Formula & Symmetry & Case & measured & Functional & Remark & Result \\
\hline
Fe2O3 & R-3c & Be substituting for Fe, 25% Be & - & DFT (PBEsol) & - & unit cell dimension a 4.655 angstrom; cell length c 13.22 angstrom; mean dopant–neighbour distance over the 6 closest atoms 2.042 angstrom; relative change in mean atomic volume -2.308 % \\
La4O & R-3m & oxygen-site chlorine, 1/7 substitution & - & DFT (r2SCAN) & - & average DOS within approximately ±0.4 eV of the Fermi level 1.071 states/eV per atom \\
YInSe2 & R3m & - & - & hybrid DFT (HSE06) & - & theoretical band gap 0.8 eV \\
BaY2NiO5 & Immm & (100) facet, thickness t = 7.5 Å & bulk BaY2NiO5 (Immm): band gap 2.3 eV (photoemission and inverse photoemission) & hybrid DFT (HSE06) & not the ground state; doubtful: two programs disagree under PBEsol & theoretical band gap 3.3 eV \\
Si7C3Ge4 & Cm & neutral silicon vacancy (site 7 of 7), supercell of 42 atoms & - & TM & - & average DOS within approximately ±0.4 eV of the Fermi level 0.176 states/eV per atom \\
Sr3MnN3 & P63/m & (0001) facet, thickness t = 5.2 Å & - & HISS & - & maximum site-projected spin moment 0.893 μB \\
SrLaNiO4 & I4mm & (100) facet, thickness t = 9.5 Å & - & DFT (r2SCAN) & - & surface energy 1.3 J m⁻² \\
SnGeCSi5 & P222 & - & - & DFT (LDA) & - & formation energy 0.3 eV per atom \\